DFT results

At the r2SCAN level, InAlPAs (P3m1) (+1.5% shear strain between [1-100] and [0001]) shows a lowest q = 0 optical phonon frequency ν$_{opt}$ (minus sign if imaginary) of 44.29 cm-1, a ⟨ε$_{∞}$⟩ of 8.890 and a long-wavelength index of refraction (isotropic average) of 2.982.
At the r2SCAN level, Cd$_{4}$STe$_{3}$ (No. 38) shows a mean atomic volume of 32.6 Å³ per atom.
At the EAM (force field) level, L12 TiAl$_{3}$ (under +1.5% shear between [110] and [001]) (remark: without LO-TO splitting) shows a highest optical phonon frequency at Γ of 397 cm-1.
According to HSE06, CdSc$_{2}$O$_{4}$ (No. 111) (at the lattice parameters of CdGa$_{2}$O$_{4}$) has a mean nearest-neighbour (NN) spacing of 1.955 angstrom and a mean bond length between the Sc site and its 4 nearest neighbours of 1.926 angstrom.
At the LDA level, Ga$_{5}$PAs$_{4}$ (No. 119) (ε$_{biax}$ = +0.8% in the (001) plane) shows a calculated band gap of 0.37 eV. In experiments on unstrained Ga5PAs4 (alloy, F-43m), the band gap is 1.62 eV (300 K).
At the CHGNet 0.3.0 (machine-learned potential) level, Pt3Al (Pm-3m) (remark: without LO-TO splitting) shows a highest optical phonon frequency at Γ of 194 cm-1.
At the HSE06 level, Ba$_{2}$MgIn$_{3}$ (No. 8) (under 1.5 GPa) shows a DOS within ~0.2 eV of E$_{F}$ of 0.412 states/eV per atom.
According to HISS, LiInSSe (No. 24) (under uniaxial strain of +3% in the [100] direction) has a calculated band gap of 3.30 eV.
According to rev-vdW-DF2, In$_{5}$As$_{2}$Sb$_{3}$ (No. 44) (remark: doubtful: it includes the strain energy of another functional's geometry) has a formation energy from the elements of -0.10 eV atom⁻¹.
According to MS-PBEl, In$_{3}$AlTe$_{6}$ (No. 146) has a DOS within ~0.2 eV of E$_{F}$ of 0.118 states/eV per atom.
According to MACE-MPA-0 (machine-learned potential), WMoSiGe$_{3}$ (No. 8) (under uniaxial strain of -0.5% in the [100] direction) has a mean atomic volume of 15.0 Å³ per atom.
At the HSE06 level, HfZn3 (P4/mmm) shows an elastic tensor component C$_{33}$ of 113.2 GPa, an elastic tensor component C$_{44}$ of 77.32 GPa, a Voigt-Reuss-Hill Poisson ratio ν$_{VRH}$ of 0.278, a longitudinal sound velocity v$_{l}$ (polycrystalline) of 4.032 km/s, a speed of sound (shear waves, polycrystal) of 2.236 km/s and a Debye temperature from elastic constants of 291.4 K.
At the DD-r²SCANH level, Li$_{2}$InGaSe$_{4}$ (No. 82) shows a calculated band gap of 3.43 eV.
At the r2SCAN level, RbZnBiF$_{6}$ (No. 149) shows a conduction-band effective mass of 1.10 mₑ.
According to HSE06, Sr$_{2}$Pt$_{2}$Si$_{3}$Ge$_{3}$ (No. 5) has a mean atomic volume of 19.5 Å³ per atom.
At the MS-PBEl level, RbLiCdO2 (P3m1) (remark: doubtful: the cell isn't fully relaxed) shows a formation energy from the elements of -1.20 eV atom⁻¹.
According to PBEsol, Cr$_{3}$N (No. 182) (ε$_{biax}$ = -1.5% in the (0001) plane) (remark: without LO-TO splitting) has a highest optical phonon frequency at Γ of 731 cm-1.
According to PBEsol, MoB$_{2}$ (No. 59) has a lowest q = 0 optical phonon frequency ν$_{opt}$ (minus sign if imaginary) of 232.7 cm-1, an EPC constant λ of 0.220 and an electron MFP at 300 K of 17.00 nm.
According to LDA, CaAg$_{2}$Ge$_{2}$ (No. 139) has a DOS within ~0.2 eV of E$_{F}$ of 0.301 states/eV per atom.
According to rigid-ion Morse (force field), LiNbO3-type ZnSnO$_{3}$ (ε$_{biax}$ = +2% in the (11-20) plane) has a mean atomic volume of 11.3 Å³ per atom.
According to r2SCAN, CsRb$_{2}$MgBr$_{5}$ (No. 71) (+1.5% (100) biaxial strain, out-of-plane dimension fixed) (remark: without LO-TO splitting) has a highest optical phonon frequency at Γ of 227 cm-1.
At the r2SCAN level, HfRh$_{2}$Ga (No. 139) shows a calculated band gap of 0.00 eV.
At the M06-SX level, inverse perovskite Sc$_{3}$AlC (remark: doubtful: the average over energy may be far from the value at the Fermi level itself, and can even change the other way) shows a DOS within ~0.4 eV of E$_{F}$ of 0.105 states/eV per atom.
At the LDA+U level, ZnAl$_{2}$Se$_{3}$S (No. 8) (remark: doubtful) shows a hole eff. mass (directional harmonic avg.) of 0.637 mₑ.
According to r2SCAN, SrPd2Zn (R-3m) has a DOS within ~0.2 eV of E$_{F}$ of 0.330 states/eV per atom, an average Fermi velocity of 7.341 10⁵ m/s, a ħω_p (directional average) of 5.180 eV, a ħω_p,ab of 5.729 eV, an intraband plasma frequency ω$_{p}$ (E ∥ c) of 3.853 eV and a bulk resistivity × MFP, directional mean of 16.79 10⁻¹⁶ Ω m².
At the r²SCAN+D3(BJ) level, Y$_{2}$InGaN$_{4}$ (No. 38) shows an ε$_{s}$ of 12.6.
At the HSE06 level, Ta$_{2}$CuRuNi$_{2}$Ga$_{2}$ (No. 21) (remark: without LO-TO splitting) shows a highest optical phonon frequency at Γ of 247 cm-1.
According to TM, BaAu$_{3}$Ag$_{2}$ (No. 191) has a formation energy from the elements of -0.28 eV atom⁻¹.
At the BEEF-vdW level, In2SbGaAlAs5 (Cm) (+3% uniaxial strain along [001]) shows a mean atomic volume of 28.5 Å³ per atom.
According to PBEsol, La$_{2}$CuC (No. 71) has a mass per unit volume of 6.054 g cm⁻³, a mean nearest-neighbour (NN) spacing of 2.218 angstrom, a cell parameter a of 3.640 angstrom, a b-axis lattice constant of 3.815 angstrom, a lattice parameter c of 13.96 angstrom and a mean bond length between the Cu site and its 2 nearest neighbours of 1.908 angstrom.
At the HSE06+D3 level, AgNCO (No. 11) (ε$_{biax}$ = -1% in the (001) plane) shows a calculated minimum direct energy gap of 4.666 eV.
According to optB86b-vdW, LiAgB$_{2}$Se$_{4}$ (No. 82) has a calculated minimum direct energy gap of 2.132 eV.